[DFT-r2SCAN] tetragonal Hf2Zn2Ga (P4/mbm, No. 127): cell volume per atom = 17.2 Å³/atom
[DFT-r2SCAN] orthorhombic Au4Pd3 (Immm, No. 71): cell volume per atom = 16.3 Å³/atom
[DFT-r2SCAN] tetragonal ordered Ta0.2Nb0.8 (I4/m, No. 87): cell volume per atom = 18.0 Å³/atom
[DFT (LDA)] Al2Ga4Te3S3 (Cm): cell volume per atom = 24.3 Å³/atom
[DFT-PBEsol] cubic IrPTe (P2_13, No. 198): cell volume per atom = 18.2 Å³/atom
[DFT-HSE06] Lu3Ni2PdPb3 (P-62m): cell volume per atom = 20.8 Å³/atom
[DFT-PBEsol] tetragonal ordered Pd4Se0.5S0.5 (P-4, No. 81): cell volume per atom = 14.9 Å³/atom
[DFT-PBEsol] hexagonal Ru2CoCu (P-6m2, No. 187): cell volume per atom = 12.3 Å³/atom
[DFT-PBEsol] monoclinic Ni2Fe2Co2Pd (Pm, No. 6): cell volume per atom = 11.4 Å³/atom
[DFT-r2SCAN] alpha-Sr2VO4 (I4/mmm, No. 139): cell volume per atom = 13.1 Å³/atom; vs measured: volume 13.22 Å³/atom (diffraction)
[DFT-r2SCAN] orthorhombic Pd2SnP (Pnma, No. 62): cell volume per atom = 17.8 Å³/atom
[EAM (force field)] rhombohedral Co4Pd8NiPt3 (R3m, No. 160): cell volume per atom = 13.6 Å³/atom
[DFT-HSE06] Sr6AlGa3As8 (P1): cell volume per atom = 27.1 Å³/atom
[DFT (LDA)] hexagonal K2HfF6 (P-62m, No. 189): cell volume per atom = 12.7 Å³/atom
[DFT-HSE06] triclinic B5P2AsBiSb (P1, No. 1): cell volume per atom = 14.5 Å³/atom
[DFT-r2SCAN] orthorhombic Ba5Zn4Cd2 (Amm2, No. 38): cell volume per atom = 32.6 Å³/atom